compound; symmetry; case; theory; result; measured
Lu2N; I41/amd; -; PET-OMat-S (machine-learned potential); "elastic constant C44 52.87 GPa; ν (Hill average) 0.249; speed of sound (longitudinal, polycrystalline) 3.913 km/s; v_t (polycrystal) 2.263 km/s; Debye temperature (elastic) 280.1 K"; -
MgCu₂SiSeTe₃; Cm, No. 8; -; HSE06 hybrid DFT; effective mass of electrons 0.17 m0; -
C49-TiSi₂; -; -; PET-OMat-S (machine-learned potential); mean atomic volume 14.4 Å^3/atom; TiSi2 (Fddd): volume = 14.14 Å³/atom (diffraction)
orthorhombic MoB; -; (100) biaxial strain, ε_∥ = +3.6%, ε_⊥ = 0; MACE-MPA-0 (machine-learned potential); "ΔE vs. the undeformed cell 63.01 meV/atom; mean in-plane stress (negative in compression) 24.57 GPa"; -